{"formula": "Mg2Ga2S5", "sg": "#164", "case": "-2% biaxial strain in the (0001) plane", "xc": "sX-LDA", "calculated energy gap [eV]": 2.28}
{"formula": "CrIBr2", "sg": "#5", "case": "spins alternating (100) planes", "xc": "HSE06", "calculated energy gap [eV]": 2.31}
{"formula": "Pb2STe", "sg": "Cm", "xc": "HSE06", "calculated energy gap [eV]": 1.15}
{"formula": "MoCo3Si5", "sg": "#119", "xc": "r2SCAN+rVV10", "calculated energy gap [eV]": 0.00}
{"formula": "Co3Ga2B2", "sg": "#65", "xc": "HSE06", "calculated energy gap [eV]": 0.00}
{"formula": "Mo2Al2C", "sg": "#194", "case": "on the lattice of Mo2Ga2C", "xc": "BEEF-vdW", "calculated energy gap [eV]": 0.00}
{"formula": "Hf2Nb2WC5", "sg": "#160", "xc": "HSE12s", "calculated energy gap [eV]": 0.00}
{"formula": "ordered W0.25Mo0.75Se2", "sg": "#187", "case": "-1% biaxial strain in the (0001) plane", "xc": "rev-vdW-DF2", "calculated energy gap [eV]": 0.85}
{"formula": "V3WTi2C6", "sg": "C2/m", "xc": "PBEsol", "calculated energy gap [eV]": 0.00}
{"formula": "Hg3SeTe2", "sg": "C2", "xc": "HSE06", "calculated energy gap [eV]": 0.79}
{"formula": "MnAu3Mg", "sg": "#11", "case": "on the lattice of MnAu3Al", "xc": "HSE06", "calculated energy gap [eV]": 0.00}
{"formula": "MnCr6Ga6", "sg": "#71", "xc": "LDA", "calculated energy gap [eV]": 0.00}
{"formula": "Sr2Cu2ZnO2Se2", "sg": "I4/mmm", "xc": "N12-SX", "calculated energy gap [eV]": 2.05, "experimental value": "band gap 2.16 eV (powder, diffuse reflectance)"}
{"formula": "C4H16Cl6N2Pt", "sg": "Immm", "case": "at 8 GPa", "xc": "r2SCAN+rVV10", "calculated energy gap [eV]": 1.99}
{"formula": "Hf6AlGa2N3", "sg": "C2/m", "xc": "r2SCAN+SOC", "calculated energy gap [eV]": 0.00}
{"formula": "Y2CoRu2", "sg": "#71", "xc": "HSE12", "calculated energy gap [eV]": 0.00}